Calculated properties

formula & space group & system & functional & remark & result & measured \\
\hline
PbZnO2 & P4mm & sheet, 1 layer & rVV10 & - & hole eff. mass (directional harmonic avg.) 0.565 m_e & - \\
orthorhombic ZnCuAgPt & Pmm2, orthorhombic & - & optB86b-vdW & - & average DOS within approximately ±0.4 eV of the Fermi level 0.315 states/eV per atom & - \\
gamma-indium monoselenide & - & point defect v(Se)⁰ (site 1 of 2), biaxially strained by -0.5% in the (0001) plane, cell of 28 atoms & PBE+D3(BJ) & - & average displacement of first-nearest-neighbor atoms away from the defect site -0.332 Å; max. displacement of host atoms 0.379 Å & - \\
K2PdC2 & P-3m1 & - & HSE06@PBE & - & calculated widest band gap in the vicinity of the Fermi level 2.436 eV; calculated energy of the lowest unoccupied state relative to the highest occupied state 2.436 eV & optical gap 2.55 eV (at the absorption edge's inflection point, at an unstated temperature, by diffuse reflectance, on a powder) \\
monoclinic lanthanum tantalate (010) & C2/c, monoclinic & 5.7 Å thick & MACE-MPA-0+D3(BJ) (machine-learned potential) & - & surface energy per unit area 1.31 J/m2 & - \\
monoclinic ordered W0.75Mo0.25STe & Pm, monoclinic & point defect H(i)⁰, 24-atom supercell, referenced to the pure elements & DFT-PBE & doubtful: it includes the strain energy of another functional's geometry & defect formation energy 0.71 eV & - \\
Bi3Sb2AsSe3Te6 & - & 2D form & HSEsol & doubtful & electron affinity χ 4.87 eV & - \\
B2 CoAl & Pm-3m & - & DFT (LDA) & doubtful: it includes the strain energy of another functional's geometry & E_form -0.68 eV/atom & formation enthalpy -110 kJ/mol (thermochemical measurement) \\
hexagonal Zr4Hf8LuY3 & P-6m2, hexagonal & - & DFT-PBEsol & - & average DOS within approximately ±0.4 eV of the Fermi level 0.960 states/eV per atom; ΔE_mix vs. P-6m2 LuHf2Zr and P-6m2 YHf2Zr 1.408 meV/atom & - \\
trigonal ordered In0.5Ga0.5S0.75Se0.25 & P3m1, trigonal & point defect Hg(In) (next to 1 In and 3 Se), doped at 1 in 8, biaxially strained by +1.5% in the (0001) plane & DFT-PBEsol & doubtful & total spin magnetic moment of the cell 0.000 μB; maximum atom-resolved spin moment 0.000 μB & - \\
orthorhombic ordered TaAs0.5P0.5 & Imm2, orthorhombic & - & CHGNet 0.3.0 (machine-learned potential) & - & mean atomic volume 16.8 A^3/atom & - \\
monoclinic Hf5C2N3 & C2/m, monoclinic & - & DFT-PBEsol & - & E_form -1.64 eV/atom & - \\
zinc-blende AlAs & F-43m & - & DFT-PBEsol & - & mean atomic volume 22.9 A^3/atom & volume 22.67 Å³/atom (diffraction) \\
orthorhombic ordered Sn0.25Si0.75O2 & Cmmm, orthorhombic & point defect O(i)⁰, 24-atom supercell, referenced to the pure elements & TPSS & doubtful: it includes the strain energy of another functional's geometry & defect formation energy 2.98 eV & - \\
monoclinic ordered InGaMg0.5Cd0.5O4 & Cm, monoclinic & - & MACE-MPA-0 (machine-learned potential) & - & isotropic aggregate VS 2.801 km/s; elastic Debye temperature θD 401.6 K & - \\
Ti2RuCN2 & Imm2 & - & DFT-PBE & - & average DOS within approximately ±0.4 eV of the Fermi level 0.245 states/eV per atom & - \\